Simulation summary

PBE gives a neutral missing O atom (Va_O) (next to 2 Hf and 1 V) in HfVO4 (Cmmm) (24-atom cell) (remark: doubtful) a highest spin moment of any atom of 1.251 Bohr magnetons.
PBEsol gives ordered Hf0.25Ti0.75Si0.5Ge0.5 (Fmmm) a volume per atom of 16 Å³ per atom.
PBE gives substitutional In on the Al site (In_Al) (site 2 of 3) in WAl5 (P6322) (1 in 30) a ΔE_sub of 1.3 eV.
r2SCAN+SOC predicts that the (001) surface of Pd (Fm-3m) (11.6 Å film) has an electron work function of 5.1 eV. When Pd (Fm-3m) is measured, the work function is 5.12 eV (given as chemical potential of solid metal).
HSE06 predicts that the (010) surface of InBr (indium monobromide) (Cmcm) (6.0 Å film) has a calculated direct band gap of 3.067 eV. Measurements on bulk InBr (Cmcm) find a smallest direct gap of 2.33 eV (2 K, polarised reflection).
PBE+D3 predicts that substitutional Ba on the K site (Ba_K) in nitrate of potash-III (1 in 7) (remark: doubtful: it includes the strain energy of another functional's geometry) has a ΔE_sub of -1.0 eV.
LDA gives an isolated sheet of Janus PtSSe (5 layers) (remark: doubtful) an electron work function of 5.8 eV.
PBE+D4 predicts that the (110) surface of InN (F-43m) (10.7 Å film) (remark: doubtful: it includes the strain energy of another functional's geometry) has a surface energy γ of 1.6 J m-2.
PET-OMat-S (machine-learned potential) gives LaTiSi2 (Pmn21) an enthalpy of formation of -0.6 eV atom⁻¹.
EAM (force field) gives the (001) surface of NiCu (C2/m) (12.6 Å film) a surface energy γ of 2.7 J m-2.
PBE predicts that the (100) surface of RuCoSi2 (P21) (13.8 Å film) has an avg. NN distance rNN of 2.324 Å, a film thickness measured between the outermost atomic centers of 12.62 Å and a shortest interatomic contact of 2.299 Å.
PBEsol gives the (100) surface of IrO2 (iridium(IV) oxide) (P42/mnm) (6.7 Å film) an avg. NN distance rNN of 1.947 Å, a film thickness measured between the outermost atomic centers of 6.489 Å and a shortest interatomic contact of 1.943 Å.
HSEsol predicts that the (11-20) surface of NaCrSe2 (R-3m) (7.3 Å film) has a total magnetic moment per atom of 0.8 μB/atom.
PBE gives the (001) surface of CoB (cobalt monoboride) (Pnma) (5.8 Å film) an electronic density of states near the Fermi level (within about 0.2 eV) of 0.851 states/eV per atom.
PBEsol predicts that the (11-20) surface of Ge2SbAuTe5 (P3m1) (4.2 Å film) has an avg. NN distance rNN of 2.690 Å, a film thickness measured between the outermost atomic centers of 2.333 Å and a shortest interatomic contact of 2.649 Å.
PET-OMat-S (machine-learned potential) predicts that ordered Sn1.75Ge0.25SiC (Cm) has a highest Gamma-point phonon wavenumber of the calculated cell of 817.6 1/cm and an alloy formation enthalpy from the Pmn21 parent compounds Ge2SiC and Sn2SiC of -0.070 meV per atom.
r2SCAN gives substitutional N on the C site (N_C) in Ti3C2Si (P63/mmc) (1 in 16) a unit cell dimension a of 3.061 Å, a c of 17.68 Å, an average bond length at the dopant site (6 nearest neighbors) of 2.126 Å and an atomic volume change ΔΩ/Ω0 of -0.411 %.
PBE predicts that the (110) surface of rock-salt SnSe (Fm-3m) (6.4 Å film) has a calculated energy band gap of 0.0 eV. In experiments on bulk SnSe (α, Pnma), the band gap is 0.86 eV.
GFN1-xTB (tight binding) predicts that SiC (carborundum) (P21) has a calculated energy band gap of 0.0 eV. Measurements on SiC (8H, P63mc) find a band gap of 2.86 eV (indirect, exciton gap).
PBE gives substitutional Zr on the Nb site (Zr_Nb) in ferroelectric lithium metaniobate (R3c) (1 in 8) a net μ_spin per cell of 1 Bohr magnetons and a highest spin moment of any atom of 0.088 Bohr magnetons.
r2SCAN gives the (11-20) surface of Pb3Sn2SSe4 (R3m) (4.2 Å film) an electron affinity (EA) of 3.2 eV.
PET-MAD-S 1.6 (machine-learned potential) predicts that In4Ga4Sb7As (Pm) has a polycrystalline P-wave velocity of 3.762 km s⁻¹, a transverse wave speed cT in a polycrystalline solid of 2.097 km s⁻¹ and a Debye temperature from elastic constants of 220.9 K.
PBEsol+D3 predicts that a sheet of HgSbSeS2 has an ionisation energy of 5.7 eV.
HSE06@PBE gives a neutral Br interstitial (Br_i) in BeBr2 (beryllium dibromide) (Ibam) (30-atom cell) a calculated max. energy gap near EF of 3.983 eV, a calculated E_LUMO − E_HOMO of 1.680 eV, a net μ_spin per cell of 1 Bohr magnetons and a highest spin moment of any atom of 0.303 Bohr magnetons.